DFT results

HSE06 predicts that tetragonal perovskite bismuth cobaltite has a theoretical E_gap of 2.9 eV. In experiments on it, the band gap is 1.7 eV (tetragonal perovskite, powder, soft X-ray emission and absorption).
r2SCAN gives B20 nickel monosilicide in P213, No. 198 a theoretical E_gap of 0.0 eV. Experimentally, NiSi (Pnma) has a band gap of 0 eV (metallic, no gap).
HSE06 gives Cr3ScTe6 in P-31c, No. 163 a theoretical E_gap of 0.0 eV.
HSE06 gives Sr3AsP in R3c a theoretical E_gap of 1.6 eV.
r²SCAN+rVV10 gives Ni3Ti2As4 in Pm, No. 6 a theoretical E_gap of 0.0 eV.
r2SCAN gives Cr3Cu2S5 in P6/mmm, No. 191 a theoretical E_gap of 0.0 eV.
HSE06 gives DyFeO3 orthoferrite (remark: 4f levels left out) a theoretical E_gap of 3.6 eV. Measurements on DyFeO3 (Pnma) find a band gap of 2.1 eV (nanostructure).
HSE06 predicts that Pd3As2S6 in P-3m1, No. 164 has a theoretical E_gap of 0.9 eV.
r2SCAN gives Ga2BeSiN4 in I-4, No. 82 a theoretical E_gap of 4.0 eV.
r²SCAN+rVV10 predicts that MoSn3O6 in P21/c, No. 14 has a theoretical E_gap of 0.0 eV.
HSE06 predicts that ReN2 in P21/c has a theoretical E_gap of 0.2 eV.
HSE06 predicts that VOsNa2O6 in C2/m, No. 12 has a theoretical E_gap of 0.0 eV.